Calculated properties

(010) TaAlLi4O6 surface (Amm2, orthorhombic), thickness t = 5.2 Å by HSE06@PBE -> electron affinity 1.3 eV
(11-20) NbHfCN surface (R3m, rhombohedral), thickness t = 7.9 Å by r²SCAN+rVV10 -> work function 3.4 eV
stishovite (SiO2), (100) slab, thickness t = 6.4 Å by HSE06@PBE -> calculated band gap 6.5 eV [lab value: bulk SiO2 (P42/mnm): optical gap 8.75 eV (single crystal, 290 K, optical absorption threshold)]
TiNbO4 (I-4m2), (100) surface, 5.9 Å film by PBEsol -> mean distance to the nearest neighbour 1.900 Å, distance between the film's outermost nuclei 4.542 Å, shortest distance between two atoms 1.797 Å
LaLuO3 (P21/m), (010) surface, 7.5 Å film by PBE (remark: doubtful: the cells may differ in a second way, such as a distortion that only some of them made, so their differences needn't come from the stated change) -> ionization potential 4.2 eV
TiHfN2 (Pmmn, orthorhombic) by SevenNet-0 (machine-learned potential) -> volume 11 Å³ per atom
SnCeSrBaO6 (Pmmm, orthorhombic) by r2SCAN (remark: doubtful: the cell and its end members may not have kept one structure) -> energy of mixing from Ba2CeSnO6 and Sr2CeSnO6 in the P4/mmm structure 1.093 meV/atom
(100) In5P3Sb2 surface (Imm2, orthorhombic), thickness t = 6.5 Å by r2SCAN -> mean distance to the nearest neighbour 2.601 Å, distance between the film's outermost nuclei 5.229 Å, shortest distance between two atoms 2.526 Å